C7H4Cl2O [P21], at 4 GPa by r2SCAN+D3(BJ) → lowest zone-center optical phonon frequency (negative if imaginary) 35.50 cm^-1
monoclinic ordered As₂Te₁.₅S₁.₅ [Cm], ε_biax = +1.2% in the (001) plane by r2SCAN+D3(BJ) → direction-averaged hole mass mh (harmonic mean) 0.766 m0, E_strained − E_unstrained 1.458 meV atom⁻¹, average in-plane stress (tensile positive) 0.784 GPa
tetragonal CaLaZn [I4mm] by r2SCAN → cell volume per atom 30.7 Å³/atom
orthorhombic elemental nitrogen (N) [Cmcm], under 1.5 GPa by HSE06+D3 → calculated VBM–CBM gap 9.07 eV; vs observed: N2 (Pa-3): optical gap = 8.5 eV (film, 6 K, VUV absorption)
trirutile-type lithium hexafluorotitanate, under 6 GPa by PET-OMat-S (machine-learned potential) → cell volume per atom 10.1 Å³/atom; vs observed: Li2TiF6 (P42/mnm) at ambient pressure: volume = 10.64 Å³/atom (diffraction)
orthorhombic Ca₂LaPt₂PdSn₃ [Amm2] by LDA (remark: doubtful: it includes the strain energy of another functional's geometry) → formation enthalpy -0.97 eV/atom
rhombohedral AgNi₂IO₆ [R3] by PBEsol (remark: not the ground state) → elastic constant C44 19.69 GPa, maximum spin magnetic moment on a single atom 1.544 μ_B, VRH Poisson's ratio 0.394, polycrystalline longitudinal sound velocity 5.278 km/s, transverse sound velocity vt of the polycrystalline aggregate 2.211 km/s, Debye temperature from elastic constants 331.2 K
monoclinic Ag₂HgSnS₃Se [Pc] by PBEsol → 589 nm reflectivity 26.62 %, n(589 nm) 2.786, extinction coefficient at 589 nm 0.924, n(193 nm) 1.944, extinction coefficient at 193 nm 1.759
tetragonal Al₅PtPd₂ [I4/mmm] by PET-OMat-S (machine-learned potential) → formation enthalpy -0.67 eV/atom
SiGeSb2Se6 [R-3], R-3 order with 100% unlike pairs by LDA (remark: doubtful: it includes the strain energy of another functional's geometry) → energy relative to the ordered R3 structure 0.255 meV atom⁻¹
C10Br8N2 [P21/c] by SevenNet-0+D3(BJ) (machine-learned potential) → bulk modulus 13 GPa
tetragonal Ba₂PrRuO₆ [P4/mmm], +4.5% [100] uniaxial strain by PBEsol (remark: doubtful: the run may have ended in a false, metastable or unconverged electronic or spin state) → density of states N(E) averaged over approximately EF ± 0.2 eV 0.932 states/eV per atom, spin polarization near the Fermi level -14.19 %, maximum spin magnetic moment on a single atom 0.995 μ_B, E_strained − E_unstrained 27.81 meV atom⁻¹, tension-positive uniaxial stress 8.114 GPa; vs observed: unstrained Ba2PrRuO6 (P21/c): ordered moment = 2.2 μB (powder, for Pr, 7 K, neutron diffraction)
triclinic C₁₆H₁₂O₂S₉ [P1̄] by HSE06+D3(BJ) (remark: doubtful: it includes the strain energy of another functional's geometry) → formation enthalpy -0.04 eV/atom
monoclinic K₂Pt₄SeS₅ [Cm] by PET-OMat-S (machine-learned potential) (remark: without LO-TO splitting) → highest phonon wavenumber at q = 0 (without LO–TO splitting) 339 cm^-1
rhombohedral Ti₂AlC [R3m] by HSE06 → density of states N(E) averaged over approximately EF ± 0.2 eV 0.250 states/eV per atom, avg. Fermi velocity vF 5.501 10⁵ m/s
tetragonal ZrSnSe₂S₂ [P4̄], under 4.5 GPa by r2SCAN → cell volume per atom 25.8 Å³/atom
trigonal RbAgSiCl₆ [P312], under 1 GPa by HSE06 → onset energy of strong light absorption (abs. coeff. 10/μm) 6.434 eV, 589 nm reflectivity 6.717 %, n(589 nm) 1.700, extinction coefficient at 589 nm 0.000, n(193 nm) 2.059, extinction coefficient at 193 nm 0.147
rhombohedral Sc₈Ge₄TeSe₃ [R3̄m], keeping the Sc₈Si₄TeSe₃ lattice by WC → density of states N(E) averaged over approximately EF ± 0.4 eV 0.257 states/eV per atom
monoclinic Ca₂PdRh₃Ge₂P₂ [C2] by PET-OMat-S (machine-learned potential) → formation enthalpy -0.86 eV/atom
orthorhombic Co₂Cu₃Al₃ [Pmmm] by r2SCAN (remark: doubtful; without LO-TO splitting) → highest phonon wavenumber at q = 0 (without LO–TO splitting) 336 cm^-1
orthorhombic TiNb₁₁ [Immm] by PBEsol → cell volume per atom 17.4 Å³/atom
TiMo3S2Te6 [P3m1], at 3 GPa by r2SCAN+rVV10 → lattice parameter a 3.433 Å, c lattice constant 26.45 Å, volumetric mass density 7.167 g/cm³, average nearest-neighbour interatomic distance 2.622 Å, minimum distance from Te to its nearest neighbors 2.693 Å, longest center-to-vertex distance in the Te coordination polyhedron 2.722 Å
tetragonal KSrSb [P4/nmm] by AM05 (remark: doubtful) → direction-averaged hole mass mh (harmonic mean) 0.943 m0
orthorhombic Pt₃GeS₄ [Pmm2], keeping the Ni₃GeS₄ lattice by HISS → density of states N(E) averaged over approximately EF ± 0.2 eV 0.317 states/eV per atom